Computed values

Task: estimate the SevenNet-l3i5+D3(BJ) (machine-learned potential) result for ordered Ge2.5Sn0.5N4 (space group I-4, no. 82).
Answer: bulk elastic modulus 176 GPa

Task: estimate the r2SCAN result for ordered Si0.5Ge0.5 (space group P-6m2, no. 187).
Answer: bulk elastic modulus 84 GPa

Q: What does SevenNet-l3i5 (machine-learned potential) give for LiPbBr3 (space group Pm-3m)?
A: The bulk elastic modulus is 17 GPa.

Q: What does Stillinger-Weber (force field) give for Cd2HgZn3Se6 (space group P3m1, no. 156)?
A: The bulk elastic modulus is 60 GPa.

Q: What does r2SCAN give for Pt (space group Fm-3m)?
A: The bulk elastic modulus is 272 GPa.
In experiments on it, the bulk modulus is 276 GPa (fcc, 298 K, annealed).

Task: estimate the PBE result for Fe (space group Fm-3m, no. 225) (remark: doubtful).
Answer: bulk elastic modulus 284 GPa
As measured, Fe (bcc, Im-3m) has a bulk modulus of 173 GPa.

Q: What does optB88-vdW give for TiN (space group Fm-3m, no. 225) (using the HfN cell parameters)?
A: The bulk elastic modulus is 115 GPa.
When unstrained TiN (cubic, Fm-3m) is measured, the bulk modulus is 325 GPa.

Task: estimate the MACE-MPA-0 (machine-learned potential) result for CdZnSSe (space group P3m1, no. 156).
Answer: bulk elastic modulus 48 GPa

Q: What does optB88-vdW give for ordered In0.5Al0.5N (space group P3m1, no. 156)?
A: The bulk elastic modulus is 150 GPa.

Q: What does PET-MAD-S 1.6 (machine-learned potential) give for InGaAlN3 (space group P3m1)?
A: The bulk elastic modulus is 177 GPa.

Q: What does r2SCAN give for vacancy-ordered double perovskite Cs2WCl6?
A: The bulk elastic modulus is 13 GPa.

Q: What does PBE+D3(BJ) give for diamond (C)?
A: The bulk elastic modulus is 443 GPa.
When it is measured, the bulk modulus is 443 GPa (diamond).

Q: What does PET-MAD-S 1.6 (machine-learned potential) give for Hf2Ti3NbN6 (space group C2/m, no. 12)?
A: The bulk elastic modulus is 241 GPa.

Task: estimate the PBE+D2 result for MoSeTe (space group P6_3mc, no. 186).
Answer: bulk elastic modulus 58 GPa

Q: What does SevenNet-l3i5 (machine-learned potential) give for MnFe2Sn (space group P4/mmm, no. 123) (remark: doubtful: it relaxed to a cell whose proportions differ from the given one's by over 8%)?
A: The bulk elastic modulus is 140 GPa.

Task: estimate the r2SCAN result for BaTiO3 (space group Pm-3m) (on the lattice of BaTaO3).
Answer: bulk elastic modulus 129 GPa
As measured, unstrained BaTiO3 (cubic perovskite, Pm-3m) has a bulk modulus of 200 GPa.

Q: What does EAM (force field) give for Pd3Fe (space group Pm-3m, no. 221) (using the Ni3Fe cell parameters)?
A: The bulk elastic modulus is 501 GPa.
Experimentally, Pd3Fe (atomically ordered cubic (Cu3Au type), Pm-3m) has a bulk modulus of 188 GPa (single crystal, high-pressure single-crystal neutron diffraction).

Q: What does LDA give for ordered Hg0.5Zn0.5Se (space group P3m1, no. 156)?
A: The bulk elastic modulus is 62 GPa.

Q: What does MACE-MPA-0 (machine-learned potential) give for Hf4WSi5 (space group R-3m, no. 166)?
A: The bulk elastic modulus is 118 GPa.

Task: estimate the LDA result for ordered InP0.75As0.25 (space group I-42m, no. 121).
Answer: bulk elastic modulus 68 GPa

Q: What does GFN1-xTB (tight binding) give for alpha-Sn (space group Fd-3m, no. 227)?
A: The bulk elastic modulus is 59 GPa.
Experimentally, it has a bulk modulus of 43 GPa (diamond cubic (alpha)).

Q: What does SevenNet-0 (machine-learned potential) give for PdZnPb2O6 (space group R3)?
A: The bulk elastic modulus is 104 GPa.

Q: What does PET-OMAD-S (machine-learned potential) give for TaSbO5 (space group Pm, no. 6)?
A: The bulk elastic modulus is 182 GPa.

Q: What does SevenNet-l3i5+D3(BJ) (machine-learned potential) give for Na2GeO2 (space group P2_12_12_1, no. 19)?
A: The bulk elastic modulus is 41 GPa.